{"formula": "layered lithium niobite", "case": "In_Li, substituted fraction x = 1/8", "xc": "EV93", "theoretical largest gap near E_F [eV]": 1.187, "theoretical energy separation between the highest filled and lowest empty states [eV]": 1.187}
{"formula": "In2Cu2Sb(110)", "sg": "C2/m", "case": "10.5 Å slab", "xc": "HSE", "WF [eV]": 4.48}
{"formula": "CuAu", "sg": "Pmma", "case": "Pd_Au, substituted fraction x = 1/16", "xc": "SG4", "remark": "doubtful: it includes the strain energy of another functional's geometry", "substitution energy [eV]": -0.26}
{"formula": "TaZn2N3(100)", "sg": "Cmc21", "case": "14.6 Å slab", "xc": "SCAN+rVV10", "EA [eV]": 3.17}
{"formula": "Ga3FeNb2", "sg": "P63/mmc", "xc": "DFT-LDA", "average DOS within approximately ±0.4 eV of the Fermi level [states/eV per atom]": 0.707, "spin polarization around the Fermi energy [%]": -1.96, "maximum local spin moment [Bohr magnetons]": 0.355}
{"formula": "Ru2CaP2", "sg": "I4/mmm", "case": "neutral V_Ru, pure-element reservoirs, 25-atom supercell", "xc": "GGA-PBEsol", "defect formation energy [eV]": 1.96}
{"formula": "Mo2HfN3(10-10)", "sg": "P6322", "case": "8.7 Å slab", "xc": "r²SCAN", "γ_surf [J/m2]": 2.48}
{"formula": "VWSn", "sg": "I4/mmm", "case": "(101) surface, 9.4 Å film", "xc": "AM05", "WF [eV]": 3.44}
{"formula": "tetragonal thallium monosulfide", "sg": "I4/mcm", "xc": "r²SCAN", "cell parameter a [angstrom]": 7.874, "lattice parameter c [angstrom]": 6.898, "ρ [g cm⁻³]": 7.343, "mean distance to the closest neighbouring atom [angstrom]": 2.778, "mean separation ⟨d⟩ between thallium and its 4 closest neighbors [angstrom]": 2.982, "measured": "a = 7.77, c = 6.79 Å (TlSe type, polycrystal, X-ray diffraction), density 7.61 g/cm³ (tetragonal)"}
{"formula": "tetragonal lanthanum vanadate", "sg": "I41/amd", "case": "Er_La, substituted fraction x = 1/6", "xc": "GGA-PBEsol", "cell parameter a [angstrom]": 7.381, "lattice parameter c [angstrom]": 6.439, "average distance from the dopant site to its 8 nearest neighbors [angstrom]": 2.397, "atomic volume change ΔΩ/Ω_0 [%]": -2.104}
{"formula": "LiNaRb2Te2", "sg": "P-4m2", "case": "neutral V_Te, pure-element reservoirs, 24-atom supercell", "xc": "HSE", "remark": "doubtful: it includes the strain energy of another functional's geometry", "defect formation energy [eV]": 4.06}
{"formula": "SnGaPt4(101)", "sg": "P4/mmm", "case": "10.2 Å slab", "xc": "HSE", "average DOS within approximately ±0.2 eV of the Fermi level [states/eV per atom]": 0.272}
{"formula": "Al3W", "sg": "C2/m", "case": "Zr_W (11-fold site), x_Zr = 12.5%", "xc": "GGA-PBEsol", "average DOS within approximately ±0.4 eV of the Fermi level [states/eV per atom]": 0.297}
{"formula": "ZnLaMg2P3", "sg": "P63/mmc", "case": "As_P (3-fold site), substituted fraction x = 1/18", "xc": "HSE", "substitution energy [eV]": 0.05}
{"formula": "AlRu3Sc2", "sg": "Cmmm", "xc": "vdW-DF3-opt2", "volume [Å³ per atom]": 15.2}
{"formula": "aluminum antimonide", "sg": "Cm", "xc": "PET-MAD-S 1.6 (machine-learned potential)", "volume [Å³ per atom]": 25.3, "measured": "AlSb (F-43m): volume 28.86 Å³/atom (diffraction)"}
{"formula": "SnCu2Br6", "case": "neutral Sn_Cu in a sheet, calculated in a cell of 36 atoms", "xc": "r2SCAN+D3(BJ)", "theoretical largest gap near E_F [eV]": 2.283, "theoretical energy separation between the highest filled and lowest empty states [eV]": 0.000}
{"formula": "BiAuKRb", "sg": "Ama2", "case": "Sn_Bi, substituted fraction x = 1/8", "xc": "HSE", "theoretical energy separation between the highest filled and lowest empty states [eV]": 0.630, "total magnetization of the cell [Bohr magnetons]": 1, "maximum local spin moment [Bohr magnetons]": 0.233}
{"formula": "Y8Sb3Te4S", "sg": "R-3m", "xc": "OFR2", "average DOS within approximately ±0.4 eV of the Fermi level [states/eV per atom]": 0.432}
{"formula": "Al5ZnSc6", "sg": "Cmmm", "xc": "SG4", "average DOS within approximately ±0.4 eV of the Fermi level [states/eV per atom]": 0.520}
{"formula": "In4P2AsSb(11-20)", "sg": "P3m1", "case": "4.3 Å slab", "xc": "HSE", "EA [eV]": 3.34}
{"formula": "InCuAu", "sg": "I4mm", "case": "Zn_Cu, substituted fraction x = 1/9", "xc": "rMS-RPBEl", "average DOS within approximately ±0.4 eV of the Fermi level [states/eV per atom]": 0.303}
{"formula": "Ni3Sn", "sg": "I4/mmm", "case": "Al substituting for Sn, 1 in 8", "xc": "r²SCAN", "cell parameter a [angstrom]": 3.760, "lattice parameter c [angstrom]": 7.004, "average distance from the dopant site to its 12 nearest neighbors [angstrom]": 2.536, "atomic volume change ΔΩ/Ω_0 [%]": -1.480}
{"formula": "InPd8", "sg": "I4/mmm", "xc": "PET-OMAD-S (machine-learned potential)", "formation energy from the elements [eV/atom]": -0.21}